AsGeHRb2 [P2_1/m] by r2SCAN → volume 28.5 Å³ per atom
AgClCs2 [Cmcm] by LDA → calculated band gap 0.00 eV
Mg3Zn3Se4Te2 [P3m1] by PBEsol → mean electron effective mass 0.15 electron masses
Sr6Al2O [Fm-3m] by r2SCAN+rVV10 → volume 32.6 Å³ per atom
C19H15NO6S4 [P-1], at 0.5 GPa by HSE06+D3(BJ) (remark: doubtful: the cell isn't fully relaxed) → volume 10.6 Å³ per atom [measured: C19H15NO6S4 (P-1) at ambient pressure: volume = 11.40 Å³/atom (300 K, diffraction)]
BiS2Sb3Se2Te2 [Pm], under uniaxial strain of -3.6% in the [100] direction by HSE06+D3 → longest distance from Se to its first shell of neighbours 3.041 Å, mean transverse strain 1.145 %
Mn6SiGeC2 [I-42m], +3% biaxial strain in the (001) plane by r2SCAN → lattice constant a 5.400 Å, lattice constant c 8.258 Å, density 6.268 g/cm³, mean distance to the nearest neighbour 2.098 Å, shortest distance from Si to its first shell of neighbours 2.451 Å, longest distance from Si to its first shell of neighbours 2.700 Å
Ba2BiK2Sb [P4mm] by PBEsol → formation energy -0.65 eV per atom
Al2Cu4Y3 [C2/m] by optPBE-vdW → calculated band gap 0.00 eV
GeNi2 [P4/nmm] by LDA (VWN) (remark: doubtful: it includes the strain energy of another functional's geometry) → energy relative to the Pnma structure 41.50 meV/atom
CoGe2Pt2Ru [P-6m2] by MACE-MPA-0 (machine-learned potential) → elastic constant C44 26.32 GPa, Poisson's ratio (Hill average) 0.455
B2CaF8 [P-3m1], +1.6% biaxial (0001) strain at constant perpendicular cell length by rev-vdW-DF2 (remark: doubtful) → hole mass (harmonic mean over directions) 6.989 m_e
FePdPt6 [I4/mmm] by r2SCAN → calculated band gap 0.00 eV
BrI6K [R-3m] by PBEsol → calculated band gap 0.80 eV
C18H10S4 [P-1] by r2SCAN+D3(BJ) → volume 12.0 Å³ per atom
HgMg2S5Zn2 [I-4m2] by r2SCAN → mean electron effective mass 0.24 electron masses
Ni3C [P6322], +2.25% biaxial strain in the (10-10) plane by HSE06 → density of states within about 0.2 eV of the Fermi level 0.385 states/eV per atom, energy relative to the unstrained cell 8.777 meV/atom, mean in-plane stress, positive in tension 6.697 GPa
SbS2 [C2/m] by r2SCAN0 → calculated band gap 2.59 eV
Lu3NbO7 [Pnma], constrained to the La3NbO7 lattice by PBEsol → lowest optical phonon at the zone centre (negative if imaginary) -71.27 cm⁻¹, mean electronic relative permittivity 4.712, long-wavelength refractive index (mean over directions) 2.171
Ag2AuCoIn2 [P3m1] by PBEsol → volume 17.0 Å³ per atom
CoMn2Sn [F-43m] by r2SCAN → net magnetic moment 2.25 μB per atom [measured: saturation moment per atom = 0.745 μB (polycrystal, 5 K, SQUID)]
C7H6ClN3O4S2 [P1], +1.5% (001) biaxial strain by HSE06+D3 → longest distance from O to its first shell of neighbours 1.427 Å
AgAlPtRh [F-43m] by PBEsol → formation energy -0.25 eV per atom
zinc-blende BeTe, under uniaxial strain of -2.4% in the [110] direction by LDA → mean electron effective mass 0.34 electron masses
Ge3Pu [P4/mmm] by r2SCAN-L → net magnetic moment 0.00 μB per atom
Al4LaOs [Pmma], +2.4% (010) biaxial strain by PBEsol → density of states within about 0.4 eV of the Fermi level 0.418 states/eV per atom, mean in-plane stress, positive in tension 3.292 GPa
BeSn2Te4Zn [C2/m], -3% biaxial (001) strain at constant perpendicular cell length by r2SCAN → calculated band gap 0.00 eV
BaS3Sr2 [C2/c] by rev-vdW-DF2 → formation energy -2.33 eV per atom
MgPb2ZnS4 [I-4], at 3 GPa by HSE06 → calculated smallest direct gap 2.261 eV
C10H4F2O2S [Pnma], at 6 GPa by HSE06+D3 → calculated band gap 3.73 eV
Hf2S8SnZr [P1], at a pressure of 1.5 GPa by r2SCAN+D3(BJ) → volume 21.7 Å³ per atom
CoMnNbSi2 [I-4m2] by MACE-MPA-0 (machine-learned potential) (remark: not the ground state) → elastic constant C44 95.11 GPa, Poisson's ratio (Hill average) 0.300, longitudinal speed of sound in a polycrystal 6.715 km/s, transverse speed of sound in a polycrystal 3.590 km/s, elastic Debye temperature 508.0 K